[DFT (r2SCAN)] Sr2PdAgP2 (P-6m2): volume per atom = 23 Å^3/atom
[DFT (r2SCAN)] Np4PuS10 (I4/m, No. 87): volume per atom = 23 Å^3/atom
[r2SCAN+rVV10] LiPbInBr4 (P21/m, No. 11): volume per atom = 30 Å^3/atom
[DFT (r2SCAN)] TiCrRhZn (F-43m, No. 216): volume per atom = 14 Å^3/atom
[r2SCAN+rVV10] InAl4Te7 (Pmn21, No. 31): volume per atom = 34 Å^3/atom
[DFT (r2SCAN)] Y2Sc (C2/m, No. 12): volume per atom = 31 Å^3/atom
[r2SCAN+rVV10] Tl5S2I (I4/mcm, No. 140): volume per atom = 31 Å^3/atom
[DFT (r2SCAN)] CsCl-type PuRu: volume per atom = 20 Å^3/atom; vs lab value: volume = 19.03 Å³/atom (diffraction)
[DFT (r2SCAN)] Zr2GaC (R3m, No. 160): volume per atom = 17 Å^3/atom
[DFT (r2SCAN)] MnPdRhO6 (P-31c): volume per atom = 10 Å^3/atom
[r2SCAN+rVV10] C10H10Cl6N2Os (Ibam): volume per atom = 12 Å^3/atom
[DFT (r2SCAN)] CaEuAl3O7 (P21): volume per atom = 13 Å^3/atom
[DFT (r2SCAN)] Sc3MgNi4 (R-3m, No. 166): volume per atom = 15 Å^3/atom
[r2SCAN+rVV10] ZnSeO3 (C2/m): volume per atom = 14 Å^3/atom; vs lab value: ZnSeO3 (Pbca): volume = 13.40 Å³/atom (diffraction)
[r2SCAN+rVV10] Hg2NbCl5 (I4mm, No. 107): volume per atom = 28 Å^3/atom
[r2SCAN+rVV10] C6H2CdN2O4 (P21/c, No. 14): volume per atom = 11 Å^3/atom; vs lab value: volume = 11.25 Å³/atom (298 K, diffraction)
[DFT (r2SCAN)] MnAgAu2 (P4/mmm, No. 123): volume per atom = 17 Å^3/atom
[r2SCAN+rVV10] Zr2Te3 (C2/c): volume per atom = 28 Å^3/atom
[r2SCAN+rVV10] C16H26O2S2 (P-1): volume per atom = 9 Å^3/atom; vs lab value: volume = 9.39 Å³/atom (293 K, diffraction)
[r2SCAN+rVV10] C6H22Cl4N2Sn (P-1, No. 2): volume per atom = 10 Å^3/atom; vs lab value: volume = 10.92 Å³/atom (297 K, diffraction)
[r2SCAN+rVV10] ZrSnCl6 (R-3, No. 148): volume per atom = 27 Å^3/atom
[DFT (r2SCAN)] BaSr4Au (C2/c, No. 15): volume per atom = 51 Å^3/atom
[DFT (r2SCAN)] Cr2Pd6Au (Fmmm): volume per atom = 15 Å^3/atom
[DFT (r2SCAN)] BaIn4Sn2 (P42/mnm, No. 136): volume per atom = 30 Å^3/atom
[DFT (r2SCAN)] LiRhSe2 (P-3m1, No. 164): volume per atom = 18 Å^3/atom
[DFT (r2SCAN)] SrCuAuSn2 (I-4m2, No. 119): volume per atom = 24 Å^3/atom
[DFT (r2SCAN)] CaPt(PO4)2 (P-3): volume per atom = 12 Å^3/atom
[DFT (r2SCAN)] Rh2CuTe (I4/mmm, No. 139): volume per atom = 15 Å^3/atom
[r2SCAN+rVV10] Fr2GeP2 (Ibam): volume per atom = 35 Å^3/atom
[r2SCAN+rVV10] Rb2PoBr6 (I4/m): volume per atom = 35 Å^3/atom
[DFT (r2SCAN)] Co21B6Sb2 (Fm-3m, No. 225): volume per atom = 10 Å^3/atom; vs lab value: volume = 10.25 Å³/atom (diffraction)
[DFT (r2SCAN)] LaPt2P2 (I4/mmm, No. 139): volume per atom = 18 Å^3/atom